Calculated properties

| crystal | space group | case | experiment | theory | remark | computed bandgap [eV] |
|---|---|---|---|---|---|---|
| Ba₅N₄ | Cmce | - | - | hybrid DFT (HSE06) | - | 0.99 |
| KHSeO3 | P-1 | - | - | hybrid DFT (HSE06) | - | 5.76 |
| Ti12CO3N2 | Cmm2 | - | - | hybrid DFT (HSE06) | - | 0.00 |
| CuAgGa₂Se₄ | P1 | - | - | hybrid DFT (HSE06) | - | 0.16 |
| post-perovskite magnesium metagermanate | - | - | MgGeO3 (Pbca): optical gap = 5.68 eV (polycrystal, 295 K, diffuse reflectance) | hybrid DFT (HSE06) | - | 4.81 |
| Rb₂MgMnF₆ | P4/mmm | - | - | LDA+U | not the ground state | 3.11 |
| Ca₂CdO₃ | Immm | - | - | M08-SO | - | 5.99 |
| Sc₃CoAg₂ | P4/mmm | (001) in-plane biaxial strain of +0.75% | - | MS0 | - | 0.00 |
| SnZn₅Se₂Te₄ | P3m1 | - | - | DFT-PBEsol | - | 0.00 |
| SrCd₂YTe₄ | Cmmm | - | - | hybrid DFT (HSE06) | - | 0.00 |
| ScNbF₈ | Amm2 | - | - | DD-r²SCANH | - | 8.37 |
| Ga2Al2PSb3 | P1 | P1 order with 50% unlike pairs | - | B3LYP | - | 1.87 |